Simulation summary

* monoclinic Ca-Mg-Ga compound CaMg2Ga4 (space group #15): r2SCAN meta-GGA bulk modulus 53 GPa
* Sc8Te (space group I4/mmm): r2SCAN+rVV10 net moment 0.03 μB per atom
* (100) rock-salt TiC surface: r2SCAN meta-GGA adsorption energy of whole H2 in r2SCAN -0.10 eV
* orthorhombic ordered Hg0.25Zn0.75Te (space group #31), interstitial Al atom (Al_i): the study of a defect in DD-RSH-CAM (with r2SCAN+rVV10's lattice and size correction) defect's donor level by DD-RSH-CAM, below the conduction-band bottom 0.32 eV, defect's acceptor level by DD-RSH-CAM, above the valence-band top 1.77 eV, defect's deepest level by DD-RSH-CAM, from the nearer band edge 0.39 eV
* orthorhombic Nd2NCl3 (space group #60): r2SCAN+rVV10 density 4.76 g/cm³, energy above competing phases -49 meV/atom
* orthorhombic Pr-Ga compound PrGa4 (space group #74): r2SCAN meta-GGA density 6.97 g/cm³, energy above competing phases 58 meV/atom, states at Fermi level 0.34 per eV per atom
* rhombohedral yttrium zirconium nitride Y2Zr2N3 (space group #166): r2SCAN meta-GGA energy of formation -1.66 eV per atom
* B20 RuSi: r2SCAN+rVV10 density 8.29 g/cm³, energy above competing phases -76 meV/atom, cohesive energy 6.42 eV/atom [expt.: density = 8.25 g/cm³ (FeSi type)]
* tetragonal SrSnO3: HSE06 hybrid DFT theoretical band gap 3.59 eV [expt.: SrSnO3 (Pnma): optical gap = 3.88 eV (298 K, direct allowed, undoped sample, UV-visible absorption)]
* (01-15) β-MoB2 surface (space group #166): r2SCAN meta-GGA work function 4.42 eV
* monoclinic copper indium selenide Cu2InSe3 (space group #9): r2SCAN+rVV10 theoretical band gap 0.00 eV
* monoclinic protactinium palladium phosphide Pa3Pd7P4 (space group #12): r2SCAN meta-GGA energy of formation -0.89 eV per atom
* La12Ag3InGe4S28 (space group P3), no spin: r2SCANh density 4.85 g/cm³
* rhombohedral Ti2CN (space group #166): r2SCAN meta-GGA energy of formation -1.49 eV per atom
* tetragonal potassium strontium tin selenide K2SrSnSe4 (space group #121): HSE06+D3 net moment 0.00 μB per atom
* cubic Cs2Ba2(CO3)3 (space group #199): HSE06 hybrid DFT theoretical least direct gap 6.29 eV
* wurtzite-derived Zn2PN3: HSE06+D3 theoretical least direct gap 5.15 eV, density 5.52 g/cm³, energy above competing phases -203 meV/atom
* CdZnTe2 (space group P-4m2): HSE06 hybrid DFT theoretical least direct gap 1.82 eV, theoretical band gap with spin-orbit coupling 1.52 eV
* TaRuSb (space group F-43m): HSE06 hybrid DFT theoretical band gap 1.30 eV
* monoclinic tantalum vanadium sulfide Ta2VS6 (space group #8): HSE06 hybrid DFT theoretical least direct gap 1.09 eV
* Ho3AlN (space group Pm-3m): RPA on RPBE's orbitals, for r2SCAN's lowest face surface energy by the RPA 1.38 J/m²
* triclinic calcium ruthenium oxide CaRuO4 (space group #2): r2SCAN meta-GGA volume 12.8 Å³ per atom
* (001) stannite Cu2CdSnTe4 surface: HSE06, as a correction to r2SCAN+rVV10 ionisation energy by HSE06 4.98 eV, electron affinity by HSE06 4.29 eV
* monoclinic Cu(NH3)2(C2N3)2 (space group #14): rev-vdW-DF2 volume 11.2 Å³ per atom [expt.: volume = 11.93 Å³/atom (298 K, diffraction)]
* orthorhombic titanium germanide TiGe (space group #62): r2SCAN meta-GGA density 6.28 g/cm³, energy above competing phases 35 meV/atom, cohesive energy 4.91 eV/atom, states at Fermi level 0.22 per eV per atom [expt.: TiGe (orthorhombic, Pmm2): density = 5.86 g/cm³]
* orthorhombic strontium lanthanum gallium oxide Sr2LaGaO5 (space group #46): r2SCAN+U ΔSCF, scaled to measurement estimated energy of Ce³⁺'s lowest 4f-5d absorption 2.88 eV
* defect chalcopyrite ZnAl2Te4: r2SCAN+rVV10 volume 30.4 Å³ per atom
* Ca3Ti2O7 (space group Cmc21): the study of doping limits (r2SCAN, against HSE06's band edges) n-type doping limit below the conduction-band bottom -0.84 eV, p-type doping limit above the valence-band top 1.49 eV
* (113) tetragonal palladium platinum silicide Pd5PtSi surface (space group #123): r2SCAN meta-GGA surface energy 1.69 J/m²
* tetragonal silver indium gallium selenide Ag2InGaSe4 (space group #121): r2SCAN meta-GGA density 5.64 g/cm³, energy above competing phases 21 meV/atom, cohesive energy 3.15 eV/atom
* rhombohedral Ti-Zn-Ga compound TiZn3Ga3 (space group #166): r2SCAN meta-GGA bulk modulus 92 GPa
* scheelite HfGeO4: HSE06 hybrid DFT theoretical least direct gap 6.36 eV, theoretical band gap with spin-orbit coupling 6.20 eV